Hf₂N (R3̄m); HSE06 hybrid DFT (remark: doubtful: it includes the strain energy of another functional's geometry); ΔEf: -1.18 eV/atom
AuTlBr₄ (C2/m); rVV10 (remark: doubtful); mh* (harmonic average over directions): 0.927 m_0
Cu3ZnGa2 (P4/mmm), on the lattice of Ir3ZnGa2; DFT (PBEsol); density of states within about 0.2 eV of the Fermi energy: 0.254 states/eV per atom
HP1-SiS2 (P21/c); r2SCAN+D3(BJ); volume: 22.8 A^3/atom; vs experiment: SiS2 (I-42d): volume = 21.34 Å³/atom (diffraction)
SrS₃ (Aea2); DFT (PBEsol); ΔEf: -1.09 eV/atom
GaAl₃N₄ (Amm2), uniaxial [100] strain of -1%; HSE06 hybrid DFT; theoretical Eg: 4.35 eV; vs experiment: Al0.75Ga0.25N (alloy, wurtzite, P63mc): band gap = 5.25 eV (film, 300 K, deep-UV photoluminescence)
VNbO₅ (P4/nmm); GW (G0W0 from HSE06); theoretical Eg (direct): 3.507 eV
AlSiTe₃ (P3̄1m), cell parameters taken from InSiTe₃; r2SCAN+rVV10; mean nearest-neighbour (NN) spacing: 2.563 Å; Al-site bond length averaged over the 6 nearest neighbours: 2.888 Å
In₄P₂AsSb (P3m1); DFT (PBEsol) (remark: without LO-TO splitting); highest phonon wavenumber at q = 0 (without LO–TO splitting): 309 cm^-1
HfZrSi (P4/nmm); N12; min. optical phonon freq. at Γ (imag. as negative): 105.0 cm^-1
Mg₄ZnCdSe₆ (C2/m); DFT (PBEsol); min. optical phonon freq. at Γ (imag. as negative): 44.10 cm^-1
Ta2PtPd (Cmmm), +1% biaxial strain in the (001) plane; BEEF-vdW; min. optical phonon freq. at Γ (imag. as negative): 56.61 cm^-1
GaAl₃N₃As (Cm); HSE06 hybrid DFT; density of states within about 0.2 eV of the Fermi energy: 0.041 states/eV per atom
TiSnGe₂O₈ (Imm2); PET-MAD-S 1.6 (machine-learned potential); volume: 10.3 A^3/atom
La₂Hf₂O₅Se₂ (I4/mmm); r2SCAN+D3(BJ); min. optical phonon freq. at Γ (imag. as negative): 45.06 cm^-1; average ε∞: 5.234; orientationally averaged refractive index in the long-wavelength limit: 2.288; optical birefringence (extraordinary minus ordinary): -0.117
CdGa₄P₄Te (R3m); r2SCAN meta-GGA (remark: without LO-TO splitting); highest phonon wavenumber at q = 0 (without LO–TO splitting): 371 cm^-1
TaFeAuAl (F4̄3m); HSE06 hybrid DFT (remark: not the ground state); theoretical Eg: 0.00 eV
ScTi₃Ag₄ (I4mm), cell parameters taken from Zr₃ScAg₄; DFT (PBEsol); min. optical phonon freq. at Γ (imag. as negative): 54.13 cm^-1
W2IrRh (I4/mmm); HSE06 hybrid DFT (remark: doubtful: it includes the strain energy of another functional's geometry); ΔEf: -0.29 eV/atom
HfZrCN (P4/mmm); OFR2; ΔEf: -1.59 eV/atom
CsRb3Se2 (P-4m2); SevenNet-l3i5 (machine-learned potential); GH: 5.40 GPa; Hill Young's modulus EH: 14.23 GPa; elastic constant C11: 19.91 GPa; elastic constant C12: 11.28 GPa; elastic constant C13: 7.80 GPa; elastic constant C33: 23.37 GPa
Fe₃MoAl₂ (P3m1); HSE06 hybrid DFT; ΔEf: -0.06 eV/atom
MgZnO₂ (P4̄m2), (001) biaxial strain, ε = +2%; r2SCAN meta-GGA; theoretical Eg (direct): 2.279 eV; vs experiment: MgZnO2 (alloy, P63mc): band gap = 4.5 eV (film)
Pt₃Te₅Se (R3); BEEF-vdW; ΔEf: -0.34 eV/atom